DFT results

tetragonal Al1 In2 N3 (I4/mmm) by HISS+SOC => theoretical direct band gap 3.527 eV
monoclinic Ba1 Bi1 K1 Te3 (P21/m), constrained to the BaAgBiTe3 lattice by DFT-HSE06 => theoretical direct band gap 0.943 eV
triclinic C12H10Br2CdN2O4 (P-1), constrained to the C12H10Cl2CdN2O4 lattice by HSE06+D3 => theoretical direct band gap 3.280 eV
tetragonal Br6 Ge1 K2 (I4/m) by PBEsol+D3 => theoretical direct band gap 0.668 eV
Ca3WO6 (P21/c), at 4.5 GPa by DFT (LDA) => theoretical direct band gap 3.429 eV
monoclinic As2 Cl1 In1 Se4 (C2/m) by DFT-HSE06 => theoretical direct band gap 1.734 eV
monoclinic B2 Cu2 S3 Se1 (Pc), uniaxial strain ∥ [100]: +3% by sX-LDA => theoretical direct band gap 2.602 eV, median photon energy of the optical transitions 6.508 eV
hexagonal Ba1 O3 Pd1 (P63mc), constrained to the CaPdO3 lattice by r2SCANh => theoretical direct band gap 3.136 eV
In2SnS4 (Cmcm) by DFT-r2SCAN => theoretical direct band gap 1.084 eV
C12H6N2O2S2 (P21/c), at 2 GPa by r2SCAN0 => theoretical direct band gap 2.290 eV
beta-MoSi2, biaxial ε_∥ = +0.8%, (10-10) plane by M06-SX => theoretical direct band gap 1.367 eV
monoclinic SrAl2O4, biaxial ε_∥ = -0.5%, (010) plane by DFT-HSE06 => theoretical direct band gap 6.079 eV, median photon energy of the optical transitions 13.08 eV [observed: unstrained SrAl2O4 (P21): band gap = 6.5 eV]